First-principles data

As measured, C2H8N2 (P21/c) has a volume of 7.04 Å³/atom (296 K, diffraction). We ran r2SCAN+D3(BJ) on C2H8N2 [P2_1/c] and found that its V/N is 7 Å^3/atom. We ran SevenNet-0 (machine-learned potential) on intermetallic TiTaNiAl5 [P4/mmm] and found that its V/N is 15 Å^3/atom. We ran PBEsol on Ti2MnPd2CoAl2 [P-4m2] and found that its V/N is 13 Å^3/atom. We ran PBEsol on intermetallic SrMg2Pd [Cmcm] and found that its V/N is 25 Å^3/atom. We ran PET-OMat-S (machine-learned potential) on intermetallic Lu4ScAl5 [P4/mmm] and found that its V/N is 21 Å^3/atom. When Mg6TeSe5 [C2/m] is calculated with PET-OMat-S (machine-learned potential), the V/N is 22 Å^3/atom. We ran PET-OMat-S (machine-learned potential) on calcium iron oxide (Ca2FeO3) [Immm] and found that its V/N is 13 Å^3/atom. When Cu2ZnSnSSe3 [P1] (-1% uniaxial strain along [001]) is calculated with PET-MAD-S 1.6+D3(BJ) (machine-learned potential), the V/N is 22 Å^3/atom.